Simulation summary

r2SCANh predicts that ferric arsenate [I4₁md, #109] has a ΔE_f of -1.47 eV per atom. Experiment gives FeAsO4 (P21/c) a formation enthalpy of -899 kJ/mol (298.15 K, calorimetry). DFT-r2SCAN gives IrO2 [Pa-3] a ΔE_f of -0.87 eV per atom. Experiment gives IrO2 (P42/mnm) a formation enthalpy of -243 kJ/mol (298 K, Barin thermochemical tables). DFT-r2SCAN gives Mn4PdZn [P4/mmm] a ΔE_f of -0.25 eV per atom. r2SCAN+U gives CrLi₂O₄V [C2/m, #12] a ΔE_f of -2.44 eV per atom. DFT-r2SCAN gives FeMoN₂ [P6₃/mmc, #194] a ΔE_f of -0.40 eV per atom. DFT-r2SCAN predicts that CaB2C6 [F222] has a ΔE_f of -0.22 eV per atom. DFT-HSE06 gives merwinite (tricalcium magnesium disilicate) a ΔE_f of -3.09 eV per atom. Experiment gives it a formation enthalpy of -4567.7 kJ/mol (merwinite, 298 K). DFT-r2SCAN gives CuZr₂ [C2/m, #12] a ΔE_f of -0.08 eV per atom. As measured, CuZr2 (I4/mmm) has a formation enthalpy of -32.85 kJ/mol (high-temperature calorimetry). r2SCAN+rVV10 gives CrI₃Rb [P-1, #2] a ΔE_f of -1.01 eV per atom. DFT-PBE gives Ruddlesden–Popper K₂O₇SrTa₂ a ΔE_f of -2.74 eV per atom. r2SCAN+U predicts that Cs₃FeO₄ [Pba2, #32] has a ΔE_f of -1.40 eV per atom. DFT-r2SCAN predicts that B₂IrOsRe₂ [P3m1, #156] (nonmagnetic calculation) has a ΔE_f of -0.26 eV per atom.